Computed values

1. trigonal BeSrAsH (space group P3m1, trigonal): GGA-PBEsol mean electronic dielectric constant ε_∞ 9.030, orientationally averaged refractive index in the long-wavelength limit 3.005
2. trigonal Mg4SSeTe2 (space group P3m1, trigonal): r²SCAN lowest q = 0 optical phonon frequency ν_opt (minus sign if imaginary) 32.71 cm⁻¹
3. orthorhombic perovskite InYO3: MACE-MPA-0 (machine-learned potential) volume per atom 13.4 Å³ per atom [measured: InYO3 (P63cm): volume = 13.86 Å³/atom (diffraction)]
4. monoclinic ScGe2SbTe5 (space group Cm, monoclinic): GGA-PBEsol (remark: doubtful: the gap is so narrow that the bands may be inverted) directionally averaged hole effective mass (harmonic mean) 0.218 m_0
5. tetragonal PtLaP (space group I4_1md, tetragonal): HSE ΔH_f -1.59 eV per atom
6. monoclinic AuKCsSb (space group P2_1/m, monoclinic): GGA-PBEsol (remark: doubtful) static k value 13.0
7. trigonal In2AuPd2 (space group P3m1, trigonal): LDA volume per atom 18.4 Å³ per atom
8. hexagonal Al3AuCa3Ge2 (space group P-62m, hexagonal): PET-OMat-S (machine-learned potential) bulk elastic modulus 62 GPa